Simulation summary

Calculations on ordered CsPbCl₁.₅Br₁.₅ in P-4m2, No. 115 with rSCAN (remark: doubtful: it includes the strain energy of another functional's geometry) yield an energy of formation of -1.64 eV/atom. With GGA-PBEsol, we obtain for scandium sesquioxide (Sc₂O₃) in R-3c, No. 167 (pressure: 2 GPa) a lattice constant a of 5.308 Å, a lattice constant c of 14.08 Å, a density of 4.000 g/cm³, a mean distance to the nearest neighbour of 2.053 Å and a mean distance from the Sc site to its 6 nearest neighbours of 2.116 Å. Experimentally, Sc2O3 (Ia-3) at ambient pressure has a density of 3.86 g/cm³ (calculated theoretical (pore-free) density). Calculations on nickel monoaluminide (NiAl) in P-6m2, No. 187 (at the lattice parameters of NiPt) with GGA-PBEsol yield a net moment of 0.00 μB/atom. With GGA-PBE, we obtain for ordered Hf₀.₅Zr₀.₅O₂ in P-4m2, No. 115 (+0.8% uniaxial strain parallel to [110]) a theoretical band gap of 4.19 eV. With B3LYP, we obtain for ordered AlP₀.₂₅Sb₀.₅As₀.₂₅ in Pmm2, No. 25 (pressure: 2 GPa) a theoretical smallest direct gap of 1.934 eV. Calculations on Sr₂LaMn₃O₇ in Pmmm, No. 47 with PBE+U yield a net moment of 1.03 μB/atom. Calculations on MnZn₃ in P4/mmm, No. 123 with WC yield a density of states within about 0.4 eV of the Fermi level of 0.436 states/eV per atom and a largest spin moment on one atom of 2.862 μB. In experiments on MnZn3 (α), the ordered moment is 2.5 μB (for Mn, neutron diffraction). With SevenNet-l3i5 (machine-learned potential), we obtain for ordered Ge₀.₇₅Si₀.₂₅O₂ in R-3, No. 148 ((0001)-plane biaxial strain: +2.4%) a volume of 8.9 Å³/atom. Calculations on TiCoGe in P-62m, No. 189 with RPBE yield a largest spin moment on one atom of 0.226 μB. With SevenNet-l3i5 (machine-learned potential), we obtain for Al in I41/amd a volume of 19.3 Å³/atom. Experiment gives Al (Fm-3m) a volume of 16.41 Å³/atom (diffraction). Calculations on LiNbO3-type ZnGeO3 in R3c (+2% biaxial strain in the (10-10) plane, other dimensions held) with GLLB-SC yield a mean electron mass of 0.23 m_e. Calculations on ScLuF6 in P2/m with HSE yield a theoretical band gap of 8.03 eV. Calculations on wurtzite AlP in P63mc (+1% biaxial strain in the (0001) plane) with r²SCAN yield an energy relative to the unstrained cell of 2.581 meV/atom and a mean in-plane stress, positive in tension of 2.005 GPa. With r2SCANh, we obtain for ordered Ba₀.₅Sr₀.₅TiO₃ in Amm2, No. 38 a theoretical band gap of 3.15 eV. Experimentally, Ba0.5Sr0.5TiO3 (alloy, Pm-3m) has an optical gap of 3.2 eV (film, spin-coated at 8000 rpm on Si, annealed at 850 C, Tauc plot from reflectance). Calculations on rubidium silicofluoride (Rb₂SiF₆) in Fm-3m, No. 225 (+1% uniaxial deformation along [111], cell otherwise fixed) with GGA-PBEsol yield a lowest optical phonon at the zone centre (negative if imaginary) of 61.44 cm⁻¹, a mean electronic relative permittivity of 1.938, a long-wavelength refractive index (mean over directions) of 1.392 and a birefringence (extraordinary less ordinary index) of 0.000. When unstrained Rb2SiF6 (Fm-3m) is measured, the refractive index is 1.3534 (at 589 nm). Calculations on Hf2ZrVSe8 in P-3m1 with MACE-MPA-0 (machine-learned potential) (remark: doubtful: it includes the strain energy of another functional's geometry) yield an energy of formation of -1.13 eV/atom.